DFT results

Task: estimate the HSE06 result for CrMnAl2(1 1 0) [P4mm, #99] (film 10.2 angstroms in thickness).
Answer: computed band gap 0.00 eV

Q: What does HSE06 give for the (100) surface of Au4Ag5In [C2/m] (7.2 Å film)?
A: The computed band gap is 0.00 eV.

Task: estimate the WC result for TiAl4 [I4/m, #87].
Answer: computed band gap 0.00 eV

Task: estimate the HSE06 result for the (010) surface of WSi3C4 [Cm] (7.7 Å film).
Answer: computed band gap 0.00 eV

Q: What does r²SCAN+rVV10 give for SrNiTeO6(11-20) [P312, #149] (film 10.0 angstroms in thickness) (remark: doubtful: the cells may be in different spin or electronic states, so their differences needn't come from the stated change)?
A: The computed band gap is 0.44 eV.

Q: What does r2SCAN give for Rb2RuCl5Br(1 0 0) [I4mm, #107] (film 14.1 angstroms in thickness) (remark: doubtful)?
A: The computed band gap is 0.29 eV.

Task: estimate the r²SCAN+SOC result for Ir3Si(1 0 1) [I4/mcm, #140] (film 10.9 angstroms in thickness).
Answer: computed band gap 0.00 eV

Task: estimate the HSE06 result for SrBiO2Br(1 1 0) [P21/m, #11] (film 10.8 angstroms in thickness).
Answer: computed band gap 4.27 eV

Q: What does HSE06 give for UBi2O6(11-20) [P-3m1, #164] (film 7.7 angstroms in thickness)?
A: The computed band gap is 3.01 eV.

Task: estimate the PBEsol result for VFePtPd [I-4m2] (remark: doubtful).
Answer: computed band gap 0.00 eV

Task: estimate the r²SCAN+D3(BJ) result for an isolated sheet of ZrSnS2Te2 [Pm, #6] (1L nanosheet).
Answer: computed band gap 0.00 eV

Task: estimate the PBEsol result for Ca2BN2Cl(0 0 1) [Pnma, #62] (film 9.0 angstroms in thickness).
Answer: computed band gap 0.35 eV
Experiment gives bulk Ca2BN2Cl (Pnma) a band gap of 3.99 eV (powder, diffuse reflectance).

Task: estimate the HSE06 result for MgCdCu3Ga [P63mc, #186].
Answer: computed band gap 0.00 eV

Task: estimate the HSE06 result for Ba4SrZn5 [P4/mmm, #123].
Answer: computed band gap 0.00 eV

Task: estimate the HSE06 result for the (001) surface of PtO2 [Pa-3] (7.4 Å film).
Answer: computed band gap 0.94 eV
In experiments on PtO2 (P-3m1), the band gap is 1.8 eV (nanostructure, quoted from Jin et al.).

Q: What does WC give for Ca2ZnNAs(0 1 0) [P21/m, #11] (film 7.6 angstroms in thickness)?
A: The computed band gap is 1.16 eV.

Task: estimate the r²SCAN+D3(BJ) result for Na2UI6 [R-3, #148] (remark: doubtful: the run may have ended in a false, metastable or unconverged electronic or spin state).
Answer: computed band gap 0.00 eV

Q: What does optB88-vdW give for CaPd4Ga6 [P-6m2, #187]?
A: The computed band gap is 0.00 eV.

Q: What does HSE06 give for Ta2MoPt [P4/mmm, #123]?
A: The computed band gap is 0.00 eV.

Task: estimate the LDA result for a (110) film of IrCoAl2 (about 10 Å thick).
Answer: computed band gap 0.00 eV

Q: What does r2SCAN give for an isolated sheet of NbSn2S6 [P-31m, #162] (2 monolayers)?
A: The computed band gap is 0.00 eV.

Task: estimate the HSE06 result for LaPt3Sb(1 0 0) [I4mm, #107] (film 10.4 angstroms in thickness).
Answer: computed band gap 0.00 eV

Task: estimate the HSEsol result for Ti2Nb3N5 [I4/mmm].
Answer: computed band gap 0.00 eV

Q: What does PBEsol give for KNa7O4 [P3m1, #156]?
A: The computed band gap is 0.60 eV.